Calculated properties

formula, symmetry, system, functional, remark, result, measured
TiCu3Zn4, P4/mmm, "Ag substituting for Cu (site 2 of 3), 1 in 12", BEEF-vdW, doubtful: it includes the strain energy of another functional's geometry, substitutional energy 0.33 eV, -
BaMo3Te3, P63/m, -, r²SCAN-L, -, DOS within ~0.4 eV of E_F 0.590 states/eV per atom, -
Zr₂TaGe₂ (100), "P4/mbm, no. 127", 3.5 Å film, MS-PBEl, -, work function φ 3.83 eV, -
ordered VSe₀.₇₅S₁.₂₅, "Cm, no. 8", -, rVV10, -, average volume per atom 18.9 Å3/atom, -
In5P4Sb, I-4, -, MACE-MPA-0 (machine-learned potential), -, ΔH_f -0.20 eV atom⁻¹, -
Fr₂HCl, "R-3m, no. 166", -, r²SCAN+SOC, -, CBM effective mass 0.46 m_e, -
SrMg₁₁Pt, "P-1, no. 2", "neutral antisite Pt on the Mg sublattice (next to 8 Mg and 2 Pt), 26-atom cell, from the pure elements", DFT-LDA, doubtful: it includes the strain energy of another functional's geometry, E_f -1.50 eV, -
CaSn₃Se₄, "Pm-3m, no. 221", -, r²SCAN, -, calculated density 5.453 g/cm^3; mean NN distance 3.004 Å; a-axis lattice constant 6.008 Å; average bond length from Sn to its 6 closest atoms 3.004 Å; average bond length from Ca to its 6 closest atoms 3.004 Å, -
strontium orthostannate, "Cmce, no. 64", "Hf substitutional on Sr, 1 in 8", TPSSh, -, theoretical largest spacing between adjacent energy levels near the Fermi level 2.797 eV; theoretical ε(lowest unoccupied) − ε(highest occupied) 2.797 eV, "undoped Sr2SnO4 (Cmce): optical gap = 4.6 eV (roughly, at an unstated temperature, by optical absorption)"
Ag₉ZnIn₂, "P4/mmm, no. 123", -, r²SCAN, -, DOS within ~0.4 eV of E_F 0.280 states/eV per atom, -
LaMn₃Ge₂, "P6₃/mmc, no. 194", "Cu substitutional on Mn (7-fold site), 4.17% Cu", GGA-PBEsol, "doubtful: the cells may differ in a second way, such as a distortion that only some of them made, so their differences needn't come from the stated change", DOS within ~0.4 eV of E_F 0.834 states/eV per atom; near-E_F spin polarization -0.06 %; net spin magnetic moment per cell 29.57 μB; highest spin magnetic moment among all atomic sites 2.554 μB, -
Mn₂PtNi₅, "Pbam, no. 55", -, GGA-PBEsol, -, DOS within ~0.4 eV of E_F 1.091 states/eV per atom; near-E_F spin polarization 17.85 %; highest spin magnetic moment among all atomic sites 3.146 μB, -